Calculated properties

formula; space group; system; method; result; experimental value
HfZr2WF12; R-3m; -; DFT-PBE; density of states within about 0.4 eV of the Fermi energy 0.564 states/eV per atom; -
WSn3STe7; Pm; -; rev-vdW-DF2; density of states within about 0.4 eV of the Fermi energy 0.565 states/eV per atom; -
TiTaNbN3; Pmm2; +2% uniaxial strain along [001]; PW91; density of states within about 0.4 eV of the Fermi energy 0.430 states/eV per atom; -
CoNi; R-3m; -; BLYP; "density of states within about 0.4 eV of the Fermi energy 1.158 states/eV per atom; spin polarization near the Fermi level -67.14 %; largest local magnetic moment (spin contribution) 1.576 Bohr magnetons"; CoNi (alloy, Fm-3m): ordered moment 1.8 μB (for Co, neutron diffuse scattering)
ScTa; Pmmn; -; DFT-PBE; density of states within about 0.4 eV of the Fermi energy 0.988 states/eV per atom; -
TaNb5C6; P-6; (0001) plane strained biaxially by +2%, remaining dimensions unchanged; DFT-r2SCAN; "density of states within about 0.4 eV of the Fermi energy 0.493 states/eV per atom; E(ε) − E(0) 14.47 meV/atom; average in-plane stress (tensile positive) 9.382 GPa"; -
Zr4Mo5Fe3; C2/m; +2% [010] uniaxial strain; DFT-PBE; "density of states within about 0.4 eV of the Fermi energy 0.972 states/eV per atom; spin polarization near the Fermi level 7.23 %; E(ε) − E(0) 3.369 meV/atom; σ (uniaxial, tension positive) 3.134 GPa"; -
titanium aluminum carbide 312; P63/mmc; -; WC; density of states within about 0.4 eV of the Fermi energy 0.319 states/eV per atom; -
Ba2LaFe3O9; P-3m1; P = 5 GPa; DFT-PBE; "density of states within about 0.4 eV of the Fermi energy 0.291 states/eV per atom; spin polarization near the Fermi level -43.24 %; largest local magnetic moment (spin contribution) 2.816 Bohr magnetons"; -
CsBiRe2O8; P-3m1; (0001) plane strained biaxially by +1.5%; DFT (LDA); density of states within about 0.4 eV of the Fermi energy 0.467 states/eV per atom; -
Ag5LiF6; P-3m1; (0001) plane strained biaxially by -2%; PBE+D4; density of states within about 0.4 eV of the Fermi energy 0.071 states/eV per atom; -
RuIr2NbO8; Cmm2; -0.8% uniaxial strain along [001]; vdW-DF-cx; "density of states within about 0.4 eV of the Fermi energy 0.443 states/eV per atom; largest local magnetic moment (spin contribution) 0.000 Bohr magnetons"; -
ThReB4; Cmmm; (001) plane strained biaxially by +2%, remaining dimensions unchanged; TPSS; density of states within about 0.4 eV of the Fermi energy 0.275 states/eV per atom; -
Nb2SSe2Te; P3m1; P3m1 ordering, 19% unlike pairs; r²SCAN+D3(BJ); "density of states within about 0.4 eV of the Fermi energy 0.725 states/eV per atom; total energy with respect to the P3m1 configuration with 8% unlike-atom pairs 0.202 meV/atom"; -
Li2Pt7Pd7; Cm; (010) plane strained biaxially by +1.6%, remaining dimensions unchanged; AM05; density of states within about 0.4 eV of the Fermi energy 1.131 states/eV per atom; -
HfZr2CN2; C2; +3.6% uniaxial strain along [010], other dimensions held; DFT-PBE; "density of states within about 0.4 eV of the Fermi energy 0.281 states/eV per atom; E(ε) − E(0) 20.39 meV/atom; σ (uniaxial, tension positive) 14.35 GPa"; -
Mn2Fe2Co10NiPd; I4/mmm; (001) plane strained biaxially by +2%; DFT-PBE; "density of states within about 0.4 eV of the Fermi energy 1.313 states/eV per atom; spin polarization near the Fermi level -14.96 %; largest local magnetic moment (spin contribution) 2.797 Bohr magnetons"; -
HfCo5NiGe6; Cmm2; +0.75% [100] uniaxial strain; DFT-PBEsol; "density of states within about 0.4 eV of the Fermi energy 0.712 states/eV per atom; spin polarization near the Fermi level 1.67 %; largest local magnetic moment (spin contribution) 0.182 Bohr magnetons; E(ε) − E(0) 0.520 meV/atom; σ (uniaxial, tension positive) 1.905 GPa"; -
NbMo2ReS8; P-6m2; (0001) plane strained biaxially by -0.75%; PBE+D3(BJ); "density of states within about 0.4 eV of the Fermi energy 0.400 states/eV per atom; spin polarization near the Fermi level 8.63 %; largest local magnetic moment (spin contribution) 0.311 Bohr magnetons; E(ε) − E(0) 1.733 meV/atom; average in-plane stress (tensile positive) -1.688 GPa"; -
RbTe2O6; Fd-3m; constrained to the CsTe2O6 lattice; DFT-r2SCAN; density of states within about 0.4 eV of the Fermi energy 0.058 states/eV per atom; -
ZrCo6Ge6; P6/mmm; -; DFT (LDA); density of states within about 0.4 eV of the Fermi energy 0.800 states/eV per atom; -
Be2Mn; P63/mmc; (0001) plane strained biaxially by +1.6%; DFT-PBE; "density of states within about 0.4 eV of the Fermi energy 0.690 states/eV per atom; E(ε) − E(0) 5.675 meV/atom; average in-plane stress (tensile positive) 6.738 GPa"; -
B2 MnAu; Pm-3m; -1.5% biaxial strain in the (111) plane; WC; "density of states within about 0.4 eV of the Fermi energy 0.591 states/eV per atom; largest local magnetic moment (spin contribution) 3.878 Bohr magnetons"; unstrained MnAu (phase not stated): ordered moment 4.6 μB (for Mn, neutron diffraction)
IrNi5Cu2Al8; Cmmm; +1% biaxial strain in the (001) plane; DFT-r2SCAN; "density of states within about 0.4 eV of the Fermi energy 0.350 states/eV per atom; E(ε) − E(0) 2.561 meV/atom; average in-plane stress (tensile positive) 3.289 GPa"; -
W2Ta2S3Se5; P3m1; on the lattice of W2Ti2S3Se5; PBE+D3(BJ); density of states within about 0.4 eV of the Fermi energy 0.347 states/eV per atom; -
MoReS4; C2/m; -1% [001] uniaxial strain; PBE+D3(BJ); "density of states within about 0.4 eV of the Fermi energy 0.415 states/eV per atom; E(ε) − E(0) 0.939 meV/atom; σ (uniaxial, tension positive) -1.588 GPa"; -
Nb2CN; I4/mmm; -; DFT (LDA); density of states within about 0.4 eV of the Fermi energy 0.440 states/eV per atom; -
WRuN2; P3m1; -; revPBE; density of states within about 0.4 eV of the Fermi energy 0.533 states/eV per atom; -
HfTa2W4N7; C2/m; -; DFT-PBE; density of states within about 0.4 eV of the Fermi energy 0.289 states/eV per atom; -
TaNbN2; P321; -; DFT-r2SCAN; density of states within about 0.4 eV of the Fermi energy 0.102 states/eV per atom; -
Ti7IrSi8; Pm; (001) plane strained biaxially by +1%; DFT-PBE; density of states within about 0.4 eV of the Fermi energy 0.490 states/eV per atom; -
ordered W0.6Mo0.4Si2; C2/m; -0.5% [001] uniaxial strain; vdW-DF-C09; density of states within about 0.4 eV of the Fermi energy 0.117 states/eV per atom; -